According to HSE06@PBE, the (10-11) face of C in #148 (10.2 Å film, hydrogen-capped) has a calculated lowest direct bandgap of 5.028 eV. In experiments on bulk C (diamond, Fd-3m), the smallest direct gap is 7.3 eV. According to HSE06@PBE, the (10-10) face of 2H-SiC (5.3 Å film, hydrogen-capped) has a calculated lowest direct bandgap of 4.653 eV. Experimentally, bulk SiC (3C, F-43m) has a smallest direct gap of 6.0 eV (298 K). According to TPSS, the (11-20) face of PtK₂C₂ in #164 (10.2 Å film) has a calculated lowest direct bandgap of 0.682 eV. At the r²SCAN level, the (100) face of tetragonal GeO₂ (4.4 Å film) shows a calculated lowest direct bandgap of 3.398 eV. In experiments on bulk GeO2 (rutile, P42/mnm), the band gap is 4.68 eV (10 K, optical absorption). According to GGA-PBEsol, the (11-20) face of ordered AlP₀.₅As₀.₅ in #156 (3.9 Å film) has a calculated lowest direct bandgap of 2.211 eV. At the HSE06@PBE level, a sheet of InGaSe2 in R3m (1 layer) shows a calculated lowest direct bandgap of 2.426 eV. According to LDA, the (100) face of AuKCl₄ in #140 (3.5 Å film) has a calculated lowest direct bandgap of 1.843 eV. At the HSE06@PBE level, a 2D slab of ordered In₀.₅Ga₀.₅S in #160 (2 layers) shows a calculated lowest direct bandgap of 2.307 eV.